First-principles data

CaH2 (space group Fm-3m)
functional: DFT (PBE)
bulk modulus: 44 GPa

TiNbC2 (space group P4/mmm), +1.5% biaxial strain in the (001) plane
functional: SevenNet-l3i5 (machine-learned potential)
volume: 11.2 Å³ per atom

selenium (space group No. 152), (0001)-plane biaxial strain: -2.4%, cell clamped out of plane
functional: HSE06@PBE
theoretical smallest direct gap: 0.919 eV
expt.: unstrained Se (P3221): smallest direct gap 1.95 eV (at an unstated temperature)

TaWCo6 (space group No. 123), biaxial ε∥ = +0.8%, (001) plane
functional: rSCAN
density of states within about 0.2 eV of the Fermi level: 0.852 states/eV per atom

cubic Laves phase NaPt2
functional: r2SCAN meta-GGA
volume: 17.7 Å³ per atom
expt.: volume 17.45 Å³/atom (diffraction)

Sn3Sb2 (space group No. 224)
functional: DFT (PBEsol)
volume: 35.2 Å³ per atom

Ba2TiSnO6 (space group No. 123), (001)-plane biaxial strain: +4.5%, cell clamped out of plane
functional: PET-OMat-S (machine-learned potential)
energy relative to the unstrained cell: 52.02 meV/atom
mean in-plane stress, positive in tension: 11.79 GPa

Ag3In2CoO6 (space group No. 12)
functional: LAK
mean electron mass: 0.42 electron masses

Ga2AlAs3 (space group No. 156), constrained to the In2AlAs3 lattice
functional: DFT (PBEsol)
remark: without LO-TO splitting
top optical phonon: 305 cm⁻¹

dyscrasite (Ag3Sb) (space group No. 25)
functional: r2SCAN meta-GGA
volume: 19.7 Å³ per atom
expt.: volume 18.69 Å³/atom (diffraction)

WReS2Te2 (space group No. 31)
functional: r2SCAN+D3(BJ)
theoretical band gap: 0.00 eV

MoSeTe, two-dimensional (2D) nanosheet, ε_biax = +4.8% in plane
functional: DFT (PBEsol)
remark: doubtful
ionization potential: 5.43 eV

PtTl4 (space group No. 229), at a pressure of 1 GPa
functional: DFT-LDA
volume: 26.2 Å³ per atom

ordered PbZr0.5Ti0.5O3 (space group No. 160)
functional: AM05
remark: doubtful: it includes the strain energy of another functional's geometry
energy relative to the P4/mmm structure: -21.52 meV/atom

cubic perovskite cesium trichlorocuprate(II)
functional: PBE+D3
volume: 24.6 Å³ per atom
expt.: CsCuCl3 (P6122): volume 26.94 Å³/atom (diffraction)

ErNi4Au (space group No. 216)
functional: DFT (PBEsol)
energy of formation: -0.33 eV per atom

TaAsBr (space group No. 164)
functional: PBE+D3(BJ)
energy of formation: -0.44 eV per atom

Pb2TiRuO6 (space group No. 25), (001)-plane biaxial strain: +1.6%, cell clamped out of plane
functional: HSE06 hybrid DFT
largest spin moment on one atom: 1.098 μB

BiScSTe2, two-dimensional (2D) nanosheet
functional: DFT (PBEsol)
hole mass (harmonic mean over directions): 0.360 m_e

Ta7Fe6 (space group R-3m)
functional: DFT (PBEsol)
net moment: 0.51 μB per atom

RuCo3NiSi10 (space group No. 8), -2% [010] uniaxial strain
functional: PET-OMat-S (machine-learned potential)
volume: 13.3 Å³ per atom

ordered PdGe0.25Si0.75 (space group No. 6)
functional: SevenNet-l3i5 (machine-learned potential)
lowest optical phonon at the zone centre (negative if imaginary): 60.02 cm⁻¹

ScGaAl2O6 (space group No. 8)
functional: SevenNet-0+D3(BJ) (machine-learned potential)
volume: 10.0 Å³ per atom

SrHg2Si2 (space group No. 44), biaxial ε∥ = +1.2%, (001) plane
functional: DFT (PBE)
volume: 24.3 Å³ per atom